PET-OMat-S (machine-learned potential) gives trigonal PtCrTe4 (No. 164) an elastic constant C44 of 16.16 GPa.
vdW-DF2 predicts that the trigonal MnSiSb2(11-20) surface (No. 156) (t_film = 5.9 Å) (remark: doubtful: it includes the strain energy of another functional's geometry) has a surface energy of 0.39 J/m².
TPSS gives a V_Ge (q = 0) center (site 1 of 2) in trigonal Ge2PbC3 (No. 156) (24-atom supercell, referenced to the pure elements) (remark: doubtful: it includes the strain energy of another functional's geometry) a formation energy of -0.01 eV.
r²SCAN predicts that an O_N center in tetragonal calcium diazenide (No. 139) (1 out of 16) has a lattice constant a of 3.614 Å, a lattice constant c of 5.964 Å, a mean distance from the doped site to its nearest neighbour of 1.511 Å and a change in volume per atom of 1.921 %.
GGA-PBEsol predicts that the (110) surface of fergusonite YNbO4 (C2/c) (9.5 Å film) has a theoretical band gap of 3.41 eV. In the lab, bulk YNbO4 (C2/c) shows a band gap of 4.1 eV (powder, absorption edge and luminescence excitation).
revPBE gives orthorhombic ordered Sc0.6Al0.1In0.3N (No. 38) a theoretical band gap of 0.46 eV.
MACE-MPA-0 (machine-learned potential) gives an Ag_Cu center in tetragonal CuBa2HgO4 (No. 123) (1 out of 4) a substitution energy of 1.28 eV.
HSE06@PBE gives the rhombohedral germanium telluride(11-20) surface (t_film = 12.5 Å) a theoretical smallest direct gap of 1.036 eV.